Computed values

When V₃Se₂Te₄ [P6̄m2] is calculated with LDA (VWN), the total magnetic moment per atom is 0.3 μB per atom.
We ran MS-PBEl on CN [F4̄3m] and found that its volume per atom is 6 Å3/atom.
When L12 Rh₃Ti (under biaxial strain of +3.6% in the (110) plane) is calculated with HSE12s (remark: doubtful: the k-mesh, or the interpolation on it, may be too coarse), the density of states within about 0.2 eV of the Fermi energy is 0.595 states/eV per atom.
We ran DFT (r2SCAN) on NpSn3 [Pm-3m] (+1.5% biaxial strain in the (001) plane) and found that its density of states within about 0.4 eV of the Fermi energy is 0.794 states/eV per atom, its largest atomic spin magnetic moment is 3.973 μB, its total energy per atom referenced to zero strain is 2.855 meV per atom and its mean in-plane stress σ∥ (positive = tensile) is 1.136 GPa. In the lab, unstrained NpSn3 (Pm-3m) shows an ordered moment of 0.28 μB (for Np).
We ran DFT-PBEsol on ordered In₀.₆Ga₀.₄Sb [P4/mmm] and found that its density of states within about 0.2 eV of the Fermi energy is 0.526 states/eV per atom.
When MnNbAs [P6̄2m] is calculated with DFT (r2SCAN) (remark: not the ground state), the total magnetic moment per atom is 1.2 μB per atom.
We ran DFT (r2SCAN) on Ga4AlAsP4 [Imm2] (remark: doubtful) and found that its electron effective mass is 0.33 m_0.
When VMn₃Ag₃S₈ [R3̄m] is calculated with PET-OMat-S (machine-learned potential), the elastic stiffness coefficient c11 is 90.76 GPa, the elastic stiffness coefficient c12 is 31.50 GPa, the elastic stiffness coefficient c13 is 47.52 GPa, the elastic stiffness coefficient c33 is 85.63 GPa and the elastic stiffness coefficient c44 is -0.40 GPa.
When Ni₃Co₄Ag [P3m1] ((0001) biaxial strain, ε∥ = -2.25%, ε⊥ = 0) is calculated with HSEsol, the computed VBM–CBM gap is 0.0 eV.
When ordered In₀.₆Al₀.₄P₀.₄Sb₀.₆ [R3m] (+2.4% uniaxial strain parallel to [11̄00]) is calculated with PET-OMat-S (machine-learned potential), the total energy per atom referenced to zero strain is 3.518 meV per atom and the uniaxial stress (tension positive) is 1.561 GPa.
We ran rVV10 on CO2 [Pa-3] (at 3 GPa) (remark: doubtful) and found that its directionally averaged hole effective mass (harmonic mean) is 3.352 m_0.
When MoTi₂N₃ [Immm] (at 6 gigapascals) is calculated with DFT-PBEsol, the density of states within about 0.2 eV of the Fermi energy is 0.439 states/eV per atom.
We ran rVV10 on ReWS₂Te₂ [Cm] and found that its volume per atom is 22 Å3/atom.
When C49 ZrSi₂ (+0.75% uniaxial strain parallel to [100]) is calculated with DFT (r2SCAN), the volume per atom is 17 Å3/atom. When unstrained ZrSi2 (Cmcm) is measured, the volume is 16.79 Å³/atom (diffraction).
When Si₆H₁₆O₄P₂ [P1̄] is calculated with rVV10, the ΔHf is -0.5 eV atom⁻¹.
We ran PET-OMat-S (machine-learned potential) on Sn₂Fe [I4/mcm] (sheared by +1.5% between the [100] and [001] axes) and found that its total energy per atom referenced to zero strain is 0.606 meV per atom and its shear component of the stress tensor is 0.663 GPa.
When V₂Ti₂C₃ [R3m] ((0001) biaxial strain, ε∥ = +2%, ε⊥ = 0) is calculated with MN15-L, the density of states within about 0.2 eV of the Fermi energy is 0.412 states/eV per atom.
We ran hybrid DFT (HSE06) on InSbP₂O₈ [C2/m] and found that its optical transition energy (median) is 11.46 eV.
When Hf3B2 [P4/mbm] is calculated with hybrid DFT (HSE06), the elastic stiffness coefficient c33 is 249.9 GPa, the elastic stiffness coefficient c44 is 130.2 GPa, the Poisson's ratio (Voigt–Reuss–Hill average) is 0.262, the longitudinal acoustic velocity (polycrystalline average) is 4.806 km/s, the polycrystalline transverse sound velocity is 2.731 km/s and the Debye temperature from elastic constants is 369.4 K.
We ran DFT (r2SCAN) on Cu₇Fe [Fm3̄m] (fixed FeIr₇ cell) and found that its total magnetic moment per atom is 0.4 μB per atom.
When ordered Sc₂P₀.₅As₀.₅Bi [Imma] (C2/m chemical order, 46% hetero-pairs) is calculated with DFT-PBEsol, the computed VBM–CBM gap is 0.0 eV.
When SnRbCsF₆ [P312] is calculated with DFT (r2SCAN) (remark: doubtful), the directionally averaged hole effective mass (harmonic mean) is 4.191 m_0.
We ran PET-MAD-S 1.6+D3(BJ) (machine-learned potential) on C10H8BCl2N2 [P-1] and found that its G_VRH is 4.32 GPa, its polycrystalline Young's modulus (Hill) is 11.27 GPa and its Poisson's ratio (Voigt–Reuss–Hill average) is 0.306.
When Pd₂Sr₂TeSeO₁₂ [C2] is calculated with r2SCAN+rVV10, the directionally averaged hole effective mass (harmonic mean) is 3.353 m_0.